Calculated properties

calcium tin sulfide (Ca2SnS4) [#11] / DD-r2SCANH with spin-orbit coupling / calculated E_gap 2.50 eV; vs measured: Ca2SnS4 (orthorhombic): band gap = 2.32 eV
nickel tin oxide (Ni3SnO5) [#2] / r2SCAN+U+rVV10 / calculated E_gap 1.29 eV
Sc-Nb-Pd compound ScNb2Pd [#129] / r2SCAN / calculated E_gap 0.00 eV
FeLiP2O7 [#2] / r2SCAN+U / calculated E_gap 2.82 eV; vs measured: FeLiP2O7 (P21): optical gap = 2.58 eV (single crystal, absorption edge in optical transmission)
FeRhO6S [#13] / r2SCAN+U+rVV10 / calculated E_gap 0.00 eV
scandium magnesium titanium antimonide (ScMg3TiSb4) [#143] / r2SCAN+rVV10 / calculated E_gap 0.00 eV
copper aluminum arsenide (Cu3AlAs2) [#25] / r2SCAN+rVV10 / calculated E_gap 0.00 eV
BiMg3O5 [P63/mmc] / r2SCAN+rVV10 / calculated E_gap 0.00 eV
magnesium cobalt iron sulfide (Mg3CoFeS5) [#1] / r2SCAN / calculated E_gap 0.70 eV
Tl5Gd3O12 [P-3m1] / r2SCAN / calculated E_gap 0.00 eV
tin germanide (Sn2Ge) [#2] / r2SCAN / calculated E_gap 0.00 eV
potassium lanthanum technetium oxide (KLaTc2O6) [#65] / HSE06 / calculated E_gap 2.75 eV
SbB2O2F5 [#2] / HSE06 / calculated E_gap 6.56 eV
HfGe4Bi5 [#6] / r2SCAN+rVV10 / calculated E_gap 0.00 eV
KBiTe [R-3m] / HSE06 with spin-orbit coupling / calculated E_gap 0.56 eV
sodium indium tin oxide (NaInSnO4) [#14] / HSE06 / calculated E_gap 3.37 eV